DFT results

diamond-cubic Ge in Fd-3m by HSE06+D3 -> computed direct gap Eg^dir 1.07 eV
gallium arsenide by HSE06+D3 -> bulk modulus 80 GPa [measured: bulk modulus 74.8 GPa (zincblende)]
monoclinic Sn4Ni3 in C2/m by LAK -> atomic volume 18.8 A^3/atom [measured: volume 17.86 Å³/atom (diffraction)]
tetragonal CuSr2O2Br2 in I4/mmm, on the r2SCAN structure by HSE06 (remark: on the structure from r²SCAN, of the electrons alone, at long wavelengths) -> refractive index 1.95, linear birefringence 0.145